{"formula": "Nb2W3S2Se8", "sg": "P3m1, trigonal", "xc": "r2SCAN+rVV10", "volume [Å³/atom]": 20.7}
{"formula": "CdO", "sg": "Fm-3m, cubic", "xc": "r²SCAN", "volume [Å³/atom]": 13.2, "lab value": "volume 12.94 Å³/atom (diffraction)"}
{"formula": "GeIF3", "sg": "Cmc2_1, orthorhombic", "case": "at 3 GPa", "xc": "HSE06+D3", "volume [Å³/atom]": 19.4}
{"formula": "Ag3PS4", "sg": "Pmn2_1, orthorhombic", "case": "-1.2% uniaxial strain along [010]", "xc": "r²SCAN", "volume [Å³/atom]": 21.4, "lab value": "unstrained Ag3PS4 (Pmn21): volume 21.32 Å³/atom (diffraction)"}
{"formula": "TiPt3S3Te4Se", "sg": "Cm, monoclinic", "case": "+1.6% biaxial strain in the (100) plane", "xc": "r2SCAN+D3(BJ)", "volume [Å³/atom]": 23.1}
{"formula": "La4Zn4Al3In", "sg": "Pm, monoclinic", "case": "-0.75% uniaxial strain along [100]", "xc": "HISS", "volume [Å³/atom]": 23.8}
{"formula": "U4Te3O4", "sg": "I4/mmm, tetragonal", "case": "+4.5% uniaxial strain along [001]", "xc": "MACE-MPA-0 (machine-learned potential)", "volume [Å³/atom]": 20.9}
{"formula": "FrAgCu2S2", "sg": "C2/m, monoclinic", "case": "C2/m order with 33% unlike pairs", "xc": "r²SCAN", "volume [Å³/atom]": 29.8}
{"formula": "RbFeO6I", "sg": "P312, trigonal", "case": "at 20 GPa", "xc": "r²SCAN", "volume [Å³/atom]": 12.2}
{"formula": "Pd6CoAl2", "sg": "Fmmm", "xc": "PET-OMat-S (machine-learned potential)", "volume [Å³/atom]": 14.5}
{"formula": "Hf3PdCoAuAl3", "sg": "P-6", "xc": "BEEF-vdW", "volume [Å³/atom]": 17.3}
{"formula": "Pd2CuSn", "sg": "Fm-3m, cubic", "case": "at 4 GPa", "xc": "r²SCAN", "volume [Å³/atom]": 15.0}
{"formula": "CdHg4Se2Te3", "sg": "C2/m, monoclinic", "xc": "GGA-PBEsol", "volume [Å³/atom]": 25.5}
{"formula": "AgCu", "sg": "P2_1/m, monoclinic", "xc": "r²SCAN", "volume [Å³/atom]": 14.5}
{"formula": "PtRuNiSi3", "sg": "Pm", "xc": "HSE", "volume [Å³/atom]": 12.8}
{"formula": "GaVO4", "sg": "P1, triclinic", "xc": "GGA-PBEsol", "volume [Å³/atom]": 11.8}
{"formula": "Ca4Ni4Si3Ge", "sg": "R3, rhombohedral", "xc": "HSE", "volume [Å³/atom]": 19.2}
{"formula": "NbSeBr2", "sg": "C2, monoclinic", "xc": "rev-vdW-DF2", "volume [Å³/atom]": 27.2}
{"formula": "Sr7In3O2", "sg": "Cmmm", "xc": "GGA-PBEsol", "volume [Å³/atom]": 27.7}
{"formula": "BaAgPO4", "sg": "P-42c", "xc": "OFR2", "volume [Å³/atom]": 19.2}
{"formula": "Ti2Mo5Co", "sg": "Pmmm", "case": "+3% uniaxial strain along [100]", "xc": "EAM (force field)", "volume [Å³/atom]": 15.8}
{"formula": "Zr3O", "sg": "P6_322, hexagonal", "xc": "r²SCAN", "volume [Å³/atom]": 18.0, "lab value": "Zr3O (R-3c): volume 17.83 Å³/atom (diffraction)"}
{"formula": "MoSn4C5", "sg": "P3m1", "xc": "optB88-vdW", "volume [Å³/atom]": 16.2}
{"formula": "C7H5Br2NO2", "sg": "P-1", "case": "-3% uniaxial strain along [001]", "xc": "r2SCAN+rVV10", "volume [Å³/atom]": 11.8, "lab value": "unstrained C7H5Br2NO2 (P-1): volume 12.35 Å³/atom (293 K, diffraction)"}